At the r²SCAN level, lead(II) metasilicate (Pm-3m) (-1.5% isotropic strain within the (001) plane) (remark: without LO-TO splitting) shows a highest zone-center phonon frequency of 598 cm-1.

At the PET-OMat-S (machine-learned potential) level, Mn2CoGe (F-43m) (-1% biaxial strain in the (001) plane) (remark: without LO-TO splitting) shows a highest zone-center phonon frequency of 263 cm-1.

According to PET-OMat-S (machine-learned potential), cadmium tin nitride (I-42d) (remark: without LO-TO splitting) has a highest zone-center phonon frequency of 628 cm-1.

According to r²SCAN, In2AsSb (Pmn21) (remark: without LO-TO splitting) has a highest zone-center phonon frequency of 212 cm-1.

At the HSE level, Rh2In3 intermetallic (P-3m1) (under 8 GPa pressure) (remark: without LO-TO splitting) shows a highest zone-center phonon frequency of 222 cm-1.

At the GGA-PBEsol level, magnesium aluminium oxide spinel (remark: without LO-TO splitting) shows a highest zone-center phonon frequency of 746 cm-1. When it is measured, the highest zone-centre phonon is 768 cm⁻¹ (cubic spinel, single crystal, confocal Raman).

At the GGA-PBEsol level, Y2MoNbSi2 (yttrium molybdenum niobium silicide) (P-4m2) (remark: without LO-TO splitting) shows a highest zone-center phonon frequency of 338 cm-1.

At the PET-OMat-S (machine-learned potential) level, Pb3CdSnS5 (lead cadmium tin sulfide) (R3m) (uniaxial [0001] strain of +1%) (remark: without LO-TO splitting) shows a highest zone-center phonon frequency of 241 cm-1.

According to r²SCAN, stannite Cu2HgSnTe4 (+2.25% isotropic strain within the (001) plane) (remark: without LO-TO splitting) has a highest zone-center phonon frequency of 182 cm-1.

According to r²SCAN, InTaF6 (indium tantalum fluoride) (R-3m) (remark: without LO-TO splitting) has a highest zone-center phonon frequency of 684 cm-1.

At the WC level, MoPt2-type VPt2 (remark: without LO-TO splitting) shows a highest zone-center phonon frequency of 238 cm-1.

According to MACE-MPA-0 (machine-learned potential), Ba2C2Te (C2/m) (remark: doubtful: it relaxed to a cell whose proportions differ from the given one's by over 8%; without LO-TO splitting) has a highest zone-center phonon frequency of 1771 cm-1.

At the r²SCAN level, CdHg2In3Sb3Se3 (Cm) (lattice fixed to that of CdHg2In3Sb3S3) (remark: without LO-TO splitting) shows a highest zone-center phonon frequency of 212 cm-1.

According to HSE, ZrIr2Ga intermetallic (I4/mmm) (lattice fixed to that of TiIr2Ga) (remark: without LO-TO splitting) has a highest zone-center phonon frequency of 282 cm-1.

At the r²SCAN level, Ta2AlC (tantalum aluminum carbide) (R3m) (remark: without LO-TO splitting) shows a highest zone-center phonon frequency of 664 cm-1.

At the PET-OMat-S (machine-learned potential) level, PdNi2AgSn2 intermetallic (Cmmm) (+0.8% isotropic strain within the (100) plane) (remark: without LO-TO splitting) shows a highest zone-center phonon frequency of 232 cm-1.

According to GGA-PBEsol, MgTaRu2 intermetallic (Fm-3m) (remark: without LO-TO splitting) has a highest zone-center phonon frequency of 336 cm-1.

At the MACE-MPA-0+D3(BJ) (machine-learned potential) level, CuMn2InS4 (I-42m) (remark: without LO-TO splitting) shows a highest zone-center phonon frequency of 315 cm-1.

According to PET-OMAD-S (machine-learned potential), Sc5SbP4 (Immm) (remark: without LO-TO splitting) has a highest zone-center phonon frequency of 341 cm-1.

According to r²SCAN, delta-AuSn (P63/mmc) (-1.2% isotropic strain within the (0001) plane) (remark: without LO-TO splitting) has a highest zone-center phonon frequency of 152 cm-1.

At the GGA-PBEsol level, MgTi3N (magnesium titanium nitride) (Pm-3m) (remark: without LO-TO splitting) shows a highest zone-center phonon frequency of 621 cm-1.

According to PET-MAD-S 1.6 (machine-learned potential), WMoRuPt intermetallic (Pmmm) (remark: without LO-TO splitting) has a highest zone-center phonon frequency of 214 cm-1.

At the HSE level, Ta2Nb2CN (P3m1) (remark: without LO-TO splitting) shows a highest zone-center phonon frequency of 661 cm-1.

At the SevenNet-l3i5+D3(BJ) (machine-learned potential) level, MgAg2SnSe4 (magnesium silver tin selenide) (I-42m) (-0.5% isotropic strain within the (100) plane) (remark: without LO-TO splitting) shows a highest zone-center phonon frequency of 278 cm-1.

According to rVV10, Au4H4SeS3 (Cm) (-0.8% isotropic strain within the (100) plane) (remark: without LO-TO splitting) has a highest zone-center phonon frequency of 2418 cm-1.

At the r²SCAN level, LaTlSSe (P-6m2) (lattice fixed to that of YTlSSe) (remark: without LO-TO splitting) shows a highest zone-center phonon frequency of 285 cm-1.

According to r²SCAN, Ti3TaO (Pm-3m) (remark: without LO-TO splitting) has a highest zone-center phonon frequency of 540 cm-1.

According to PET-OMat-S (machine-learned potential), CaCu4In intermetallic (F-43m) (+1.5% axial strain along [001] at fixed cross-section) (remark: without LO-TO splitting) has a highest zone-center phonon frequency of 234 cm-1.

At the HSE level, NbCoSi2 (niobium cobalt silicide) (P4/nmm) (remark: without LO-TO splitting) shows a highest zone-center phonon frequency of 436 cm-1.

According to HSE12, CoMn7 intermetallic (Fm-3m) (lattice fixed to that of CoNi7) (remark: doubtful; without LO-TO splitting) has a highest zone-center phonon frequency of 405 cm-1.

At the HSE level, Mg4LaCd intermetallic (P4/mmm) (remark: without LO-TO splitting) shows a highest zone-center phonon frequency of 226 cm-1.

At the GGA-PBEsol level, Sc2GaAl intermetallic (Fm-3m) (remark: without LO-TO splitting) shows a highest zone-center phonon frequency of 285 cm-1.